First-principles data

Pr3ZnPO4 (R-3m, #166) / DFT-r2SCAN / volume: 16.9 Å³ per atom
CuCr2O7 (C2/c) / r2SCAN+U / volume: 14.3 Å³ per atom
LiMg6Zn2ScO10 (C2/m, #12) / DFT-r2SCAN / volume: 9.5 Å³ per atom
RbNaB2O4 (R32) / DFT-r2SCAN / volume: 14.1 Å³ per atom
Co5Ir3P4 (P-42m, #111) / DFT-PBE / volume: 12.8 Å³ per atom
Pr2Co2B2Br (I4/mmm, #139) / DFT-r2SCAN / volume: 17.2 Å³ per atom
LaH2 (P3m1) / r2SCAN+rVV10 / volume: 14.8 Å³ per atom [measured: LaH2 (Fm-3m): volume 15.09 Å³/atom (diffraction)]
HgSnF6 (R-3, #148) / DFT-r2SCAN / volume: 15.2 Å³ per atom
Te3I (C2/m, #12) / rev-vdW-DF2 / volume: 35.0 Å³ per atom
PrSmThAl4 (Imm2, #44) / DFT-r2SCAN / volume: 26.1 Å³ per atom
HfPd (Cmcm) / DFT-r2SCAN / volume: 18.5 Å³ per atom
Ca4SiP4 (P-43n, #218) / DFT-r2SCAN / volume: 23.2 Å³ per atom
LaGe (Cmcm), no spin / r2SCAN+rVV10 / volume: 26.8 Å³ per atom
HfP2S6 (R3, #146) / vdW-DF3-opt2 / volume: 22.9 Å³ per atom
Ba5Ta2Sb2O15 (P-3m1, #164) / DFT-r2SCAN / volume: 14.4 Å³ per atom
ScPd2Sb (Fm-3m, #225) / DFT-r2SCAN / volume: 17.7 Å³ per atom
Heusler Ni2ZnGe / DFT-r2SCAN / volume: 11.8 Å³ per atom
LuCuAs2 (P4/nmm) / DFT-r2SCAN / volume: 17.9 Å³ per atom
cesium copper tribromide (C222_1, #20) / r2SCAN+rVV10 / volume: 29.7 Å³ per atom [measured: volume 30.98 Å³/atom (diffraction)]
KTlBr2 (R-3m) / r2SCAN+rVV10 / volume: 35.6 Å³ per atom
CsPt5 (P6/mmm, #191) / DFT-PBE / volume: 20.2 Å³ per atom
TiTa5S (P4/nmm, #129) / r2SCAN+rVV10 / volume: 17.4 Å³ per atom
PrIr2P2 (P4/nmm, #129) / DFT-r2SCAN / volume: 16.7 Å³ per atom
Ag2CrO2 (P-3m1) / DFT-r2SCAN / volume: 13.0 Å³ per atom